Calculated properties

Q: What does r²SCAN+rVV10 give for Au₂Sc₃F₁₅ (P1̄, triclinic)?
A: The bulk modulus is 26 GPa.

Task: estimate the DFT (r2SCAN) result for Sm₂(CN₂)₃ (C2/m, monoclinic) (remark: 4f moments left out).
Answer: net spin moment 0.0 μB/atom

Q: What does r²SCAN+rVV10 give for rock-salt GaN?
A: The formation energy per atom is -0.3 eV per atom.
In the lab, GaN (P63mc) shows a formation enthalpy of -160 kJ/mol (298 K, thermochemical tables).

Task: estimate the hybrid DFT (HSE06) result for Rb₃YP₂ (Ibam, orthorhombic).
Answer: computed electronic band gap 1.4 eV

Q: What does DFT (r2SCAN) give for RuTe2 (Pa-3)?
A: The formation energy per atom is -0.4 eV per atom.
When RuTe2 (Pa-3) is measured, the formation enthalpy is -179 kJ/mol, or -0.618 eV/atom (pyrite type, 298 K).

Q: What does r²SCAN+U give for ilmenite-type CdSnO₃?
A: The volume per atom is 13 A^3/atom.

Task: estimate the r²SCAN+U result for Mn₃Br₅ (Pm, monoclinic).
Answer: volume per atom 28 A^3/atom

Task: estimate the DFT (r2SCAN) result for Ce₂Mn₉Al₈ (R3̄m, rhombohedral).
Answer: ρ_calc 5.21 g/cm^3, decomposition energy ΔEd (compound minus competing phases) 21 meV per atom, cohesive energy 3.75 eV per atom and DOS at the Fermi level 0.60 per eV per atom

Q: What does DFT (r2SCAN) give for Cs4AgHgO4 (Cmmm)?
A: The net spin moment is 0.1 μB/atom.

Task: estimate the DD-r²SCANH result for Be₃(BO₃)F₃ (Cmc2₁, orthorhombic).
Answer: computed electronic band gap 12.3 eV

Q: What does DFT-PBE give for TiBi (P4/nmm)?
A: The ρ_calc is 8.36 g/cm^3, the decomposition energy ΔEd (compound minus competing phases) is 5 meV per atom, the cohesive energy is 4.09 eV per atom and the DOS at the Fermi level is 0.74 per eV per atom.

Q: What does DFT (r2SCAN) give for α-CsCl (Pm3̄m, cubic)?
A: The ε∞ (r2SCAN) is 2.72.
Experimentally, it has an electronic permittivity of 2.6 (square of refractive index).

Task: estimate the r²SCAN+rVV10 result for ThCoGeH₂ (P6̄m2, hexagonal).
Answer: net spin moment 0.0 μB/atom

Task: estimate the DFT-PBE result for YCr₆Ge₆ (P6/mmm, hexagonal).
Answer: volume per atom 14 A^3/atom

Q: What does hybrid DFT (HSE06) give for K₄BaO₃ (Imm2, orthorhombic)?
A: The computed electronic band gap is 2.8 eV.

Q: What does the filling of voids (a learned potential's choice of filling) give for CrO₂ (C2/m, monoclinic) (element: Li)?
A: The incorporated Li content x (atoms/f.u.) is 0.2.

Task: estimate the hybrid DFT (HSE06) result for Rb₂O₂ (Immm, orthorhombic).
Answer: computed minimum vertical gap between the valence and conduction bands 3.47 eV

Q: What does hybrid DFT (HSE06) give for Rb₂YBiS₄ (P2/m, monoclinic)?
A: The computed minimum vertical gap between the valence and conduction bands is 2.97 eV.

Task: estimate the DFT (r2SCAN) result for Ba₂Sb (I422, tetragonal).
Answer: volume per atom 44 A^3/atom

Task: estimate the DFT-PBE result for MnIrGa (P3m1, trigonal).
Answer: formation energy per atom -0.3 eV per atom

Task: estimate the PBEsol, harmonic result for PON (I4̄m2, tetragonal).
Answer: lowest Γ-point optical phonon frequency (PBEsol, negative if imaginary) 29 cm^-1, highest Γ-point phonon frequency without LO-TO splitting (PBEsol) 1323 cm^-1, PBEsol-calculated frequency of the lowest-lying cell-doubling phonon (negative for an unstable mode) 66 cm^-1, GGA-PBEsol frequency of the leading phonon instability (negative, 0 if absent) 0 cm^-1, PBEsol highest phonon frequency ω_max 1464 cm^-1 and average phonon frequency (PBEsol) 596 cm^-1

Task: estimate the DFT (r2SCAN) result for GdBi₂O₄Br (P4/mmm, tetragonal).
Answer: maximum atomic magnetic moment μ_max 6.89 Bohr magnetons, volume magnetization μ0M 0.00 T and min(E_non-FM) − EFM -1 meV per magnetic atom

Q: What does r²SCAN+U give for BeCoCl₄ (I4̄, tetragonal)?
A: The computed minimum vertical gap between the valence and conduction bands is 3.59 eV.

Q: What does DFT (r2SCAN) give for In₂Te₄O₁₁ (C2/c, monoclinic) (spin polarisation off)?
A: The formation energy per atom is -1.3 eV per atom.